crystal	space group	case	experiment	functional	remark	result
tetragonal Ti5Cu3	P4/mmm	-	-	r2SCAN meta-GGA	-	N(E) within ~0.2 eV of EF 0.785 states/eV per atom
tetragonal Ca10CuAg	I4/mmm	-	-	rev-vdW-DF2	-	N(E) within ~0.4 eV of EF 1.090 states/eV per atom
KNaCdSnS4	I-4	-	-	SCAN	-	V/N 26 A^3/atom
tetragonal Pt3Pd	I4/mmm	+1.5% biaxial strain in the (001) plane	-	PET-OMAD-S (machine-learned potential)	without LO-TO splitting	ω_max(Γ) 209 cm^-1
beta-gallium selenide	P6_3/mmc	+0.75% uniaxial strain along [1-100]	unstrained GaSe (hexagonal layered (beta), P63/mmc): highest zone-centre phonon = 306.4 cm⁻¹ (single crystal, Raman scattering)	PET-OMat-S+D3(BJ) (machine-learned potential)	without LO-TO splitting	ω_max(Γ) 298 cm^-1
rhombohedral MnO (manganese(II) oxide)	R3m	on the lattice of CoO	unstrained MnO (Fm-3m): ordered moment = 5 μB (for Mn, neutron diffraction)	TM	-	N(E) within ~0.4 eV of EF 0.201 states/eV per atom; largest local magnetic moment (spin contribution) 4.016 Bohr magnetons
tetragonal Sr4CdS5	I4/mmm	-	-	r2SCAN meta-GGA	-	V/N 26 A^3/atom
orthorhombic NbWMo4	Cmm2	-	-	HSE12	-	calculated energy gap 0.0 eV
InN	F-43m	+2% uniaxial strain along [110]	unstrained InN (P63mc): volume = 15.39 Å³/atom (diffraction)	DFT (PBEsol)	-	V/N 16 A^3/atom
tetragonal BaPt2Cu2	I4/mmm	-	-	r2SCAN meta-GGA	-	N(E) within ~0.2 eV of EF 0.373 states/eV per atom; Drude ħω_p (rms average over x, y and z) 3.843 eV; Drude ħω_p (ab-plane component) 3.123 eV; Drude plasma frequency for light polarized along c 4.979 eV; mean ρ0 × λ over crystal directions 19.02 10⁻¹⁶ Ω m²; ρλ figure of merit for basal-plane transport 31.82 10⁻¹⁶ Ω m²
BaTiTa2O8	P-3m1	-	-	HSE06 hybrid DFT	-	calculated energy gap 4.7 eV
tetragonal ScAu2Sb	I4/mmm	-	-	WC	-	calculated energy gap 0.0 eV
tetragonal Sn7Sb	I-42m	on the lattice of Sn7Ge	-	DFT-LDA	without LO-TO splitting	ω_max(Γ) 153 cm^-1
Mg2Cd2HgTe5	R3m	-	-	r2SCAN meta-GGA	-	V/N 35 A^3/atom
orthorhombic MgPt2Ni	Cmmm	+4.5% shear strain between [010] and [100]	-	AM05	-	magnetization M 0.0 μB/atom
rhombohedral Al4BNAs4	R3m	-	-	mBEEF	-	calculated Eg (direct) 0.280 eV